First-principles data

PBEsol run on ThTe2 in Pnma finished: G-modulus = 24 GPa, modulus of elasticity = 65 GPa
r²SCAN+D4 run on C14H6N6Se in P1 finished: G-modulus = 6 GPa, modulus of elasticity = 17 GPa
r2SCAN run on NbRu6Ga5 in Cmmm finished: G-modulus = 106 GPa, modulus of elasticity = 277 GPa
r2SCAN run on Nb2Cr3C4 in R-3m finished: G-modulus = 110 GPa, modulus of elasticity = 277 GPa
r²SCAN+U run on Co5O4(AsO4) in F-43m finished: G-modulus = 57 GPa, modulus of elasticity = 154 GPa
r2SCAN run on Cu2BeO4 in Pnma finished: G-modulus = 105 GPa, modulus of elasticity = 267 GPa
r²SCAN+rVV10 run on MgSb2S4 in C2/m finished: G-modulus = 11 GPa, modulus of elasticity = 30 GPa
r2SCAN run on NaCa3RuO6 in R-3c finished: G-modulus = 63 GPa, modulus of elasticity = 159 GPa
r²SCAN+rVV10 run on InSe in P42/m finished: G-modulus = 8 GPa, modulus of elasticity = 20 GPa
r²SCAN+rVV10 run on KGaSn7 in P-43m finished: G-modulus = 26 GPa, modulus of elasticity = 65 GPa
r2SCAN run on VNiSb in I4/mmm finished: G-modulus = 49 GPa, modulus of elasticity = 130 GPa
r²SCAN+U run on Ba3VO5 in I4/mcm finished: G-modulus = 35 GPa, modulus of elasticity = 92 GPa
r2SCAN run on LiBa4B3N6 in Im-3m finished: G-modulus = 29.8 GPa, modulus of elasticity = 78.1 GPa
r2SCAN run on WFeSi in Pnma finished: G-modulus = 105 GPa, modulus of elasticity = 274 GPa
r2SCAN run on KCu2Ni2S3 in P4mm finished: G-modulus = 22 GPa, modulus of elasticity = 58 GPa
r2SCAN run on TiCo2Pt in Fm-3m finished: G-modulus = 51 GPa, modulus of elasticity = 140 GPa
r²SCAN+U run on Co2O3 in C2/m finished: G-modulus = 63 GPa, modulus of elasticity = 166 GPa
PBEsol run on Y2MoFe3 in P63/mmc finished: G-modulus = 37 GPa, modulus of elasticity = 102 GPa
r2SCAN run on Ni4Pd5Cu in P4/mmm finished: G-modulus = 67 GPa, modulus of elasticity = 180 GPa
r2SCAN run on CoRhIn2 in Fm-3m finished: G-modulus = 58 GPa, modulus of elasticity = 153 GPa
r²SCAN+D4 run on Cd2SeI2 in I-4m2 finished: G-modulus = 7 GPa, modulus of elasticity = 19 GPa
r²SCAN+rVV10 run on CaCd7Al4As4S8 in Cm finished: G-modulus = 16 GPa, modulus of elasticity = 44 GPa
r²SCAN+rVV10 run on stishovite (SiO2) in P42/mnm finished: G-modulus = 228 GPa, modulus of elasticity = 552 GPa [measured: shear modulus = 220 GPa (stishovite (rutile structure), 298 K, isotropic average), Young's modulus = 536.2 GPa (single crystal, Hill average of measured single-crystal constants)]
r2SCAN run on MnPd7 in Fm-3m finished: G-modulus = 58 GPa, modulus of elasticity = 157 GPa
r²SCAN+U run on Mn2F5 in Cmmm finished: G-modulus = 27 GPa, modulus of elasticity = 74 GPa
r2SCAN run on Cu3O2(BO3) in P21/c finished: G-modulus = 59 GPa, modulus of elasticity = 155 GPa
r2SCAN run on BaIn2Ge6As2 in P63/mmc finished: G-modulus = 40 GPa, modulus of elasticity = 97 GPa
r2SCAN run on CaFe2O4-type SrY2O4 finished: G-modulus = 68 GPa, modulus of elasticity = 173 GPa [measured: shear modulus = 64 GPa (polycrystal, 99% dense, ultrasonic pulse-echo), Young's modulus = 162 GPa (polycrystal, 99% dense, ultrasonic pulse-echo)]
r2SCAN run on Y6Co13Cu5 in P-3m1 finished: G-modulus = 36 GPa, modulus of elasticity = 98 GPa
r2SCAN run on BaZr3O4N2 in C2/m finished: G-modulus = 44 GPa, modulus of elasticity = 112 GPa
r2SCAN run on Si4C4HCl in P3m1 finished: G-modulus = 57.8 GPa, modulus of elasticity = 141 GPa
r2SCAN run on TiTa2Co9 in P4/mmm finished: G-modulus = 92 GPa, modulus of elasticity = 243 GPa